How well do first-principles methods describe B2 GdCu?

### Volume
| source | value | notes |
|---|---|---|
| PBEsol | 20.45 Å³/atom | calculated |
| r2SCAN | 21.25 Å³/atom | calculated |
| PBE | 21.67 Å³/atom | calculated |
| PET-OMat-S (machine-learned potential) | 21.54 Å³/atom | calculated |
| experiment | 21.47 Å³/atom | diffraction |

### Lattice constant a
| source | value | notes |
|---|---|---|
| PBEsol | 3.445 Å | calculated |
| PBE | 3.512 Å | calculated |
| experiment | 3.501 Å | CsCl type, 298 K |
| experiment | 3.502 Å | diffraction |
| experiment | 3.518 Å | polycrystal, 295 K, powder X-ray diffraction |